Calculated properties

Crystal & Space group & System & Method & Remark & Result & measured \\
\hline
ordered Sn$_{0.75}$Ge$_{0.25}$O$_{2}$ & #121 & at 15 GPa & GGA-PBEsol & - & theoretical smallest direct gap 1.760 eV & - \\
AsNbPTa & #8 & +1.2% uniaxial strain along [010] & SevenNet-l3i5 (machine-learned potential) & - & volume 17.0 Å³ per atom & - \\
BaF$_{8}$Fe$_{2}$ & #97 & - & PBE+U & - & volume 16.3 Å³ per atom & - \\
S$_{2}$SeZn$_{3}$ & #156 & -1% biaxial strain in the (0001) plane & GGA-PBEsol & - & strain normal to the (0001) plane 0.649 % & - \\
CN$_{2}$NbTa$_{2}$ & #44 & - & PET-OMat-S (machine-learned potential) & - & bulk modulus 292 GPa & - \\
GaO$_{6}$SbSr$_{2}$ & #225 & - & GGA-PBEsol & - & Poisson's ratio (Hill average) 0.252; longitudinal speed of sound in a polycrystal 6.837 km/s; transverse speed of sound in a polycrystal 3.938 km/s; elastic Debye temperature 564.8 K & - \\
8H-zinc sulfide & - & +4.5% uniaxial strain along [0001], other dimensions held & r²SCAN & without LO-TO splitting & top optical phonon 319 cm⁻¹ & unstrained ZnS (F-43m): highest zone-centre phonon = 277 cm⁻¹ (Raman scattering at room temperature) \\
AlGa2P2As & I-4m2 & - & HSE06@PBE & - & theoretical smallest direct gap 2.203 eV & - \\